Simulation summary

Q: What does DFT-LDA give for Re1 S2 Se2 Sn1 in P$\bar{3}$m1?
A: The calculated bandgap energy is 0.0 eV.

Q: What does hybrid DFT (HSE06) give for AlB2-type niobium diboride (+2.4% biaxial strain in the (10-10) plane)?
A: The calculated bandgap energy is 0.0 eV.
Measurements on unstrained NbB2 (P6/mmm) find a band gap of 0 eV (a metal, no gap).

Q: What does hybrid DFT (HSE06) give for As1 Bi2 O8 Ta1 in P2/c?
A: The calculated bandgap energy is 4.6 eV.

Task: estimate the HSE03 result for Hf1 Se2 Sn1 Te2 in P3m1.
Answer: calculated bandgap energy 0.0 eV

Task: estimate the DFT (PBEsol) result for Ag3 Al6 Co1 Ni2 in Pm.
Answer: calculated bandgap energy 0.0 eV

Q: What does hybrid DFT (HSE06) give for Al5 As4 In2 Sb3 in R3m (+0.75% uniaxial strain along [0001])?
A: The calculated bandgap energy is 0.3 eV.

Task: estimate the DFT (PBEsol) result for As5 S1 Y6 in C2/m (+3% biaxial strain in the (001) plane, other dimensions held).
Answer: calculated bandgap energy 0.0 eV

Q: What does hybrid DFT (HSE06) give for Au1 Ba2 N1 in R$\bar{3}$m?
A: The calculated bandgap energy is 1.1 eV.

Task: estimate the DFT (r2SCAN) result for Ag2 Al4 Cu1 Ir1 in P3m1.
Answer: calculated bandgap energy 0.0 eV

Task: estimate the sX-LDA result for hcp ruthenium in P6$_3$/mmc (-0.8% biaxial strain in the (0001) plane).
Answer: calculated bandgap energy 0.0 eV
In the lab, unstrained Ru (P63/mmc) shows a band gap of 0 eV (a metal, no gap).

Q: What does revTPSS give for PbBeS2 in R-3m (at 1.5 GPa)?
A: The calculated bandgap energy is 0.0 eV.

Task: estimate the LDA+SOC result for WAs in I41md.
Answer: calculated bandgap energy 0.0 eV